Comparing methods with experiment: direct gap

Ruddlesden-Popper Sr2IrO4. Calculations give 1.10 eV with hybrid DFT (HSE06). Experiment gives 0.43 eV (smallest direct gap, layered perovskite, K2NiF4-derived, single crystal, 10 K, spectroscopic ellipsometry).

ZrS3 (P21/m). Calculations give 1.17 eV with DFT-PBE, 2.06 eV with hybrid DFT (HSE06), 1.53 eV with DFT (r2SCAN), 2.34 eV with GW (G₀W₀@r2SCAN) and 1.04 eV with DFT (LDA). Experiment gives 2.57 eV (smallest direct gap, ZrSe3 type, single crystal, E perpendicular to b, optical absorption).

2H-WS2 (P63/mmc). Calculations give 1.80 eV with DFT-PBE, 2.24 eV with hybrid DFT (HSE06), 2.31 eV with GW (G₀W₀@r2SCAN), 1.75 eV with DFT-PBEsol and 1.78 eV with DFT (LDA). In the lab it is 1.98 eV (smallest direct gap, 300 K, A exciton transition energy, exciton binding not added), 2.0 eV (smallest direct gap, 300 K, A exciton transition energy, exciton binding not added), 1.97 eV (smallest direct gap, spectroscopic ellipsometry) and 1.97 eV (smallest direct gap, roughly, as the A exciton's energy, at an unstated temperature, by spectroscopic ellipsometry, on exfoliated multilayer flakes).

CoSi3P3 (P21). Calculations give 1.81 eV with GW (G₀W₀@r2SCAN), 2.07 eV with hybrid DFT (HSE06), 1.75 eV with evGW0 from r2SCAN and 1.61 eV with DFT (r2SCAN). In the lab it is 1.63 eV (smallest direct gap, powder, diffuse reflectance).